DFT results

Q: What does revPBE give for trigonal La3YO6 (space group P3m1) (-3% [1-100] uniaxial strain)?
A: The CBM effective mass is 1.70 m_e.

Q: What does DFT-LDA give for orthorhombic Pb2SrTi3O9 (space group Cmmm) (P = 4 GPa)?
A: The cell volume per atom is 11.5 Å3/atom.

Task: estimate the r2SCAN meta-GGA result for a free-standing 2D crystal of VSSe (biaxial strain ε∥ = +1%).
Answer: net magnetization 0.33 μB/atom

Q: What does DFT (PBEsol) give for cubic KFeO2 (space group Fd-3m) (on the lattice of KAlO2)?
A: The electronic density of states near the Fermi level (within about 0.2 eV) is 0.491 states/eV per atom, the spin polarisation in the vicinity of the Fermi level is -40.56 % and the largest on-site spin moment is 2.081 μB.
In experiments on unstrained KFeO2 (Pbca), the ordered moment is 3.91 μB (for Fe).